Calculated properties

r2SCAN run on LuGaB2O6 in R-3, #148 finished: hole mass (harmonic mean over directions) = 1.824 m_e, shear modulus (Hill average) = 86.39 GPa, Young's modulus (Hill average) = 224.1 GPa, elastic constant C11 = 367.9 GPa, elastic constant C12 = 141.3 GPa
BEEF-vdW run on MoZrNbN2 in R3m, #160 finished: density of states within about 0.2 eV of the Fermi level = 0.430 states/eV per atom
r2SCAN run on AgInSe2 in P42/m finished: volume = 33.6 Å³/atom; vs experiment: AgInSe2 (I-42d): volume = 27.00 Å³/atom (diffraction)
LDA run on ZrMnIr in Imma, #74 finished: density of states within about 0.2 eV of the Fermi level = 1.026 states/eV per atom, largest spin moment on one atom = 1.838 μB
PBEsol run on Ag8In3Sn in R3m, #160 finished: volume = 19.5 Å³/atom
rev-vdW-DF2 run on GeC in P63/mmc, #194, -3.6% [0001] uniaxial strain finished: volume = 15.5 Å³/atom
r2SCAN run on MoCrIr6 in P4/mmm, #123, -3% [100] uniaxial strain finished: net moment = 0.27 μB/atom
r2SCAN run on CaZn in Pnma, #62 finished: bulk modulus = 34 GPa
PBEsol run on CsScH2P2O8 in P21/c, +4.5% uniaxial strain along [100], other dimensions held finished: energy relative to the unstrained cell = 7.752 meV/atom, uniaxial stress, positive in tension = 4.282 GPa
LAK run on Zr2Al2C3 in C2/m, #12 (remark: doubtful: it includes the strain energy of another functional's geometry) finished: energy of formation = -0.42 eV/atom
LDA run on In2GaAs3 in P-4m2, #115 (remark: doubtful: it includes the strain energy of another functional's geometry) finished: energy of formation = -0.22 eV/atom
r2SCAN run on VCo2Pt in P4/mmm, #123 (remark: doubtful) finished: elastic constant C12 = 144.4 GPa, elastic constant C13 = 133.9 GPa, elastic constant C33 = 267.5 GPa, elastic constant C44 = 169.5 GPa, largest spin moment on one atom = 1.660 μB, Poisson's ratio (Hill average) = 0.226
PET-OMat-S (machine-learned potential) run on HgPbZn2S3Se in Cm finished: lowest optical phonon at the zone centre (negative if imaginary) = 15.75 cm⁻¹
r2SCAN run on WRu6Si5 in Cmmm, #65 finished: density of states within about 0.4 eV of the Fermi level = 0.645 states/eV per atom, shear modulus (Hill average) = 91.50 GPa, Young's modulus (Hill average) = 247.1 GPa, Poisson's ratio (Hill average) = 0.350, longitudinal speed of sound in a polycrystal = 6.312 km/s, transverse speed of sound in a polycrystal = 3.030 km/s
PBEsol run on TiMoSi2C4 in P3m1, #156 finished: density = 4.464 g/cm³, mean distance to the nearest neighbour = 1.926 Å, lattice constant a = 3.153 Å, lattice constant c = 21.43 Å, mean distance from the Ti site to its 4 nearest neighbours = 2.000 Å
PBEsol run on Ti3Nb2V2 in C2/m finished: elastic Debye temperature = 289.4 K
PBEsol run on In5GaNAs5 in Cm, #8 finished: volume = 24.8 Å³/atom
SevenNet-l3i5 (machine-learned potential) run on Mg4Sn3Se5Te2 in R3m finished: energy of formation = -0.75 eV/atom
WC run on TiPt3Al5 in Imm2, #44 (remark: doubtful: it includes the strain energy of another functional's geometry) finished: energy of formation = -0.83 eV/atom
HSE06 run on Ca8BiSbTe4Br2 in C222, #21 finished: volume = 32.2 Å³/atom
LDA run on PbGe8C in R3m, #160 (remark: doubtful: the k-mesh, or the interpolation on it, may be too coarse) finished: density of states within about 0.2 eV of the Fermi level = 0.110 states/eV per atom
HSE06 run on BeHg3S4 in P-43m, #215, at 2 GPa finished: lattice constant a = 5.593 Å, density = 7.014 g/cm³, mean distance to the nearest neighbour = 2.277 Å, shortest distance from Be to its first shell of neighbours = 2.121 Å, longest distance from Be to its first shell of neighbours = 2.121 Å, change in volume = -2.758 %
WC run on BaGa2B2O7 in R32 finished: energy of formation = -2.30 eV/atom
PET-OMat-S (machine-learned potential) run on Au4Ni in I4/mmm, #139 finished: bulk modulus = 144 GPa
rVV10 run on C2N2Te3 in Pnma, #62, +3.6% (100) biaxial strain (remark: doubtful) finished: hole mass (harmonic mean over directions) = 1.404 m_e
HSE06 run on Sc4SnSiS2 in I-4m2, #119 finished: density of states within about 0.2 eV of the Fermi level = 0.142 states/eV per atom
PBEsol run on Fe3PtO in Pm-3m, spins parallel finished: net moment = 1.57 μB/atom
PBEsol run on FrCsPtH2 in I4mm finished: volume = 25.4 Å³/atom
PBEsol run on Ba4Zn2PNAs2 in Pm, #6, -1.5% (001) biaxial strain finished: hole mass (harmonic mean over directions) = 0.264 m_e, energy relative to the unstrained cell = 2.916 meV/atom, mean in-plane stress, positive in tension = -1.099 GPa
SevenNet-l3i5 (machine-learned potential) run on RbYIn2Br6 in R3, #146, +1.6% (10-10) biaxial strain finished: energy relative to the unstrained cell = 0.166 meV/atom, mean in-plane stress, positive in tension = 0.036 GPa
r2SCAN run on TaW2Ru in Fm-3m finished: density = 17.02 g/cm³, mean distance to the nearest neighbour = 2.740 Å, lattice constant a = 6.329 Å, mean distance from the Ru site to its 8 nearest neighbours = 2.740 Å
vdW-DF run on TiNb3Co8 in P3m1, #156 (remark: doubtful: it includes the strain energy of another functional's geometry) finished: energy of formation = -0.12 eV/atom